First-principles data

[HSEsol] CaLaAlO4 [I4mm, No. 107]: theoretical bandgap energy = 4.50 eV
[r2SCAN] (11-1) Ti3TaSi4 surface [Pm, No. 6]: γ_surf = 1.89 J/m^2
[r²SCAN+U with 3 eV on Ti] Ti2O3 [Immm], (130) surface, on: cation, u: Ti 3: CO adsorption energy at a metal or metalloid cation site = -0.67 eV
[r2SCAN] Y7Th2C3N3F6 [Cm, No. 8]: elastic shear modulus = 78 GPa, Young's modulus = 195 GPa
[r²SCAN+U+rVV10] Na2Li3Fe5O10 [Pmmn, No. 59]: formation energy from the elements = -1.85 eV per atom
[r²SCAN+rVV10] BaTe (barium monotelluride) [P-3m1, No. 164]: elastic shear modulus = 17 GPa, Young's modulus = 44 GPa
[DD-RSH-CAM with spin-orbit coupling] Sr3CaNb4Si2O14 [P21]: theoretical bandgap energy = 2.47 eV
[r2SCAN] PbTeO3 (lead(II) tellurite) [C2/c, No. 15]: ρ_calc = 6.99 g/cm³, formation energy ΔEcp relative to the most competing phases = 9 meV atom⁻¹, cohesive energy = 3.93 eV per atom [measured: PbTeO3 (plumbotellurite): density 7.16 g/cm³ (X-ray)]
[r²SCAN+U+rVV10] BaMoO4 (barium molybdate(VI)) [Ia-3d, No. 230]: magnetization M = 0.00 μB/atom
[r2SCAN] Rh2SnTe [Pmn21], (101) surface (remark: on the Te side of (101), nearest to Rh): r2SCAN activation energy for H2 dissociation from the gas phase = 0.05 eV, r²SCAN transition state energy for dissociative chemisorption of H2 = 0.05 eV
[r2SCAN] Li6BaCa3P2N8 [P21/c]: ρ_calc = 3.10 g/cm³, formation energy ΔEcp relative to the most competing phases = -6 meV atom⁻¹, cohesive energy = 4.15 eV per atom
[r2SCAN] Rb2HfO2(O2) [Cmcm]: average volume per atom = 17.6 Å³/atom
[r2SCAN] CaSi2Se5 [Pbam, No. 55]: ρ_calc = 3.54 g/cm³, cohesive energy = 3.95 eV per atom
[r2SCAN] (121) FeGeSi30 surface [P1, No. 1], spin-restricted (remark: may be polar): γ_surf = 1.44 J/m^2
[r²SCAN+rVV10] TiNbSi4 [F222, No. 22]: ρ_calc = 4.93 g/cm³, formation energy ΔEcp relative to the most competing phases = 9 meV atom⁻¹, cohesive energy = 5.72 eV per atom, Fermi-level density of states = 0.23 per eV per atom
[HSE06+D3] Ag2CdSiTe3Se [Cm, No. 8]: magnetization M = 0.00 μB/atom
[r2SCAN] Ni17Cd6Sn3 [P-3, No. 147] (remark: the magnetic order is undecided): magnetization M = 0.00 μB/atom
[r2SCAN] FeMoN2 [P63mc, No. 186]: ρ_calc = 7.70 g/cm³, formation energy ΔEcp relative to the most competing phases = -10 meV atom⁻¹, cohesive energy = 5.37 eV per atom, Fermi-level density of states = 0.08 per eV per atom
[r2SCAN] Sr2MgOsSi2 [P4/nmm, No. 129]: theoretical bandgap energy = 0.00 eV
[the study of adsorption in HSE06 (starting from r²SCAN's structures)] (001) VRhGa2 surface [P4/nmm, No. 129]: E_ads(H) from HSE06 = -0.38 eV
[r2SCAN] (20-21) MgZnS2 surface [P3m1, No. 156]: γ_surf = 0.63 J/m^2
[r2SCAN] NiMo4S8 [P63mc, No. 186]: magnetization M = 0.00 μB/atom
[r2SCAN] Ca3Sc2Ti3O12 [Ia-3d, No. 230]: theoretical bandgap energy = 4.60 eV
[HSE06] Ca5Al4Ge4V2O24 [C2], no spin: formation energy from the elements = -2.60 eV per atom
[r2SCAN] Co47Si23BH [Pm, No. 6]: average volume per atom = 10.3 Å³/atom
[r2SCAN] Ce2Y2FeCo3Si4 [Cmm2, No. 35]: formation energy from the elements = -0.63 eV per atom
[r2SCAN] ε-iron monosilicide [P213, No. 198]: elastic shear modulus = 134 GPa, Young's modulus = 328 GPa [measured: shear modulus 116.5 GPa (ultrasonic interferometry with synchrotron X-rays), Young's modulus 310 GPa]
[r2SCAN] In2Cr2Ti7N8 [P-3m1, No. 164]: ρ_calc = 6.18 g/cm³, formation energy ΔEcp relative to the most competing phases = 40 meV atom⁻¹, cohesive energy = 5.84 eV per atom, Fermi-level density of states = 0.39 per eV per atom
[r2SCAN] PtGa [P213, No. 198]: ρ_calc = 14.77 g/cm³, formation energy ΔEcp relative to the most competing phases = 32 meV atom⁻¹, cohesive energy = 4.94 eV per atom, Fermi-level density of states = 0.21 per eV per atom
[DD-r²SCANH with spin-orbit coupling] Sr3TeSe2 [P-3m1, No. 164]: theoretical bandgap energy = 2.92 eV
[the study of doping limits (r²SCAN, against HSE06's band edges)] B4As3P [Pmn21, No. 31]: E_pin(p-type) − E_VBM = -1.21 eV, n-type doping limit below the conduction band minimum = -0.13 eV
[r2SCAN] HfFeP [Pnma, No. 62]: incompressibility = 171 GPa